Compound & Space group & Case & Functional & Remark & Result & experiment \\
\hline
Pd$_{3}$Fe & Pm$\bar{3}$m, #221 & at the lattice parameters of Ni$_{3}$Fe & EAM (force field) & - & G$_{H}$ 97.69 GPa; polycrystalline Young's modulus (Hill) 275.2 GPa; elastic modulus C$_{11}$ 547.9 GPa; elastic modulus C$_{12}$ 477.0 GPa; elastic modulus C$_{44}$ 187.1 GPa; Poisson's ratio from the Hill-averaged bulk and shear moduli 0.408 & - \\
MnCoPd$_{3}$Ni$_{3}$ & P$\bar{4}$m2, #115 & - & LDA & not the ground state & N(E) within ~0.2 eV of E$_{F}$ 1.486 states/eV per atom; spin polarization P close to the Fermi level -61.12 %; maximum site-projected spin moment 2.964 Bohr magnetons & - \\
Al$_{7}$P$_{4}$As$_{2}$Sb & Cm, #8 & - & PBE+D3(BJ) & doubtful & effective mass of electrons 0.32 m_e & - \\
SrRuS3 & Imma & - & PBE+rVV10L & - & calculated band gap 0.0 eV & - \\
ζ-dimanganese nitride & - & ε_[001] = +2.4%, uniaxial & PW91 & - & N(E) within ~0.4 eV of E$_{F}$ 0.872 states/eV per atom; spin polarization P close to the Fermi level 4.54 %; maximum site-projected spin moment 1.989 Bohr magnetons & unstrained Mn2N (orthorhombic, Pbcn): ordered moment = 1.6 μB (for Mn, 120 K) \\
trihafnium tetranitride & I$\bar{4}$3d, #220 & - & PBEsol & - & ρ$_{calc}$ 9.285 g/cm³; average distance from each atom to its closest neighbor 2.042 Å; cell length a 7.507 Å; mean bond length between the Hf site and its 4 nearest neighbours 2.042 Å & Hf3N4 (cubic (c-Hf3N4), I-43d): density = 13.06 g/cm³ \\
GeS & Fm-3m & on the lattice of GeSe & PBEsol & - & average distance from each atom to its closest neighbor 2.781 Å; mean bond length between the S site and its 6 nearest neighbours 2.781 Å & - \\
HfZrNb$_{2}$O$_{8}$ & Pmm2, #25 & (001)-plane biaxial strain: +1%, cell clamped out of plane & r2SCAN & doubtful: the average over energy may be far from the value at the Fermi level itself, and can even change the other way & N(E) within ~0.4 eV of E$_{F}$ 0.484 states/eV per atom & - \\
Mn$_{3}$AlC & Pm$\bar{3}$m, #221 & P = 5 GPa & PBE & - & volume per atom 11 Å^3/atom & - \\
KLaTi$_{2}$O$_{6}$ & Fm$\bar{3}$m, #225 & at the lattice parameters of KLaHf$_{2}$O$_{6}$ & LDA+U & doubtful & direction-averaged hole mass m$_{h}$ (harmonic mean) 1.332 m_e & - \\
PbCdTe$_{2}$ & Pmn2$_{1}$, #31 & - & PBEsol & - & E$_{form}$ -0.3 eV atom⁻¹ & - \\
W$_{5}$Ta & Cmmm, #65 & - & LAK & - & N(E) within ~0.2 eV of E$_{F}$ 0.358 states/eV per atom & - \\
GdGa$_{3}$O$_{6}$ & R3, #146 & - & r2SCAN & - & calculated band gap 3.1 eV & - \\
TiMg & R$\bar{3}$m, #166 & - & LDA & - & E$_{form}$ 0.2 eV atom⁻¹ & - \\
h-BN-type magnesium monoxide & - & - & GW (G₀W₀@LDA) & - & calculated band gap 5.8 eV & MgO (Fm-3m): band gap = 7.83 eV \\
rock-salt scandium monosulphide & - & - & PBE & - & cell length a 5.222 Å; ρ$_{calc}$ 3.592 g/cm³; average distance from each atom to its closest neighbor 2.611 Å & a = 5.172 Å (300 K, powder X-ray diffraction), density = 3.59 g/cm³ (pycnometry) \\
W2Co9Ni12B6 & Fm-3m & - & PBE & - & cell length a 10.45 Å & - \\
calcium digermanide & P6/mmm, #191 & - & MACE-MPA-0 (machine-learned potential) & - & volume per atom 24 Å^3/atom & - \\
ZrSi2N4 & Pm & -3.6% uniaxial strain along [010], other dimensions held & r2SCAN & doubtful: the k-points may have missed a band edge, or a crossing of bands & effective mass of electrons 1.06 m_e & - \\
anti-CdCl2-type dicesium oxide & R$\bar{3}$m, #166 & biaxial ε$_{∥}$ = -2.4%, (0001) plane & MS2 & - & direction-averaged hole mass m$_{h}$ (harmonic mean) 2.552 m_e; strain energy 3.744 meV/atom; average in-plane stress (tensile positive) -0.719 GPa & - \\
MgTiGeO$_{5}$ & Amm2, #38 & biaxial ε$_{∥}$ = +4.5%, (100) plane & PET-OMat-S (machine-learned potential) & - & strain energy 42.39 meV/atom; average in-plane stress (tensile positive) 12.23 GPa & - \\
L12 Fe$_{3}$Pt & - & ε_[001] = +1%, uniaxial & PBE & - & N(E) within ~0.2 eV of E$_{F}$ 1.124 states/eV per atom; spin polarization P close to the Fermi level -39.78 %; maximum site-projected spin moment 2.609 Bohr magnetons & unstrained Fe3Pt (Pm-3m): ordered moment = 2.7 μB (for Fe) \\
IrNi & Cmmm, #65 & - & PBEsol & - & volume per atom 13 Å^3/atom & - \\
PdSn & P6$_{3}$/mmc, #194 & - & PET-OMAD-S (machine-learned potential) & without LO-TO splitting & highest phonon wavenumber at q = 0 (without LO–TO splitting) 218 cm⁻¹ & - \\